Simulation summary

compound & symmetry & observed & theory & remark & result \\
\hline
LaZnPO & P4/nmm & band gap = 1.5 eV (approximate) & HSE06 & - & calculated minimum direct band gap 1.41 eV \\
Nb$_{3}$TeI$_{7}$ & P3m1 & - & HSE06 & - & calculated minimum direct band gap 1.17 eV \\
CuCo$_{4}$InS$_{8}$ & F$\bar{4}$3m & - & HSE06 & - & calculated minimum direct band gap 2.15 eV \\
NbTe$_{4}$Br & C2/c & - & HSE06 & - & calculated minimum direct band gap 0.85 eV \\
ZnPo & F-43m & - & HSE06 & - & calculated minimum direct band gap 0.54 eV; calculated E$_{g}$ (with SOC) 0.00 eV \\
Ba$_{2}$CrO$_{5}$ & C2/m & - & r2SCAN0 & - & calculated minimum direct band gap 3.60 eV; mass per unit volume 4.68 g cm⁻³; energy relative to competing phases 85 meV/atom \\
orthorhombic Cu$_{8}$GeS$_{6}$ & - & density = 5.24 g/cm³ (α, experimental density) & HSEsol & - & calculated minimum direct band gap 1.82 eV; mass per unit volume 5.52 g cm⁻³; energy relative to competing phases 16 meV/atom \\
BaIn$_{2}$Te$_{2}$S$_{2}$ & Cccm & - & HSE06 & - & calculated minimum direct band gap 2.73 eV \\
AgCd$_{2}$AlSe$_{4}$ & I$\bar{4}$2m & - & HSE06 & - & calculated minimum direct band gap 1.86 eV \\
CsSmGeSe4 & P212121 & band gap = 2.2 eV & HSE06 & 4f levels left out & calculated minimum direct band gap 2.63 eV \\
AgCuHgSiS$_{4}$ & I$\bar{4}$ & - & HSE06 & - & calculated minimum direct band gap 2.04 eV \\
HgMoO4 & P2/c & - & HSE06 & - & calculated minimum direct band gap 3.23 eV \\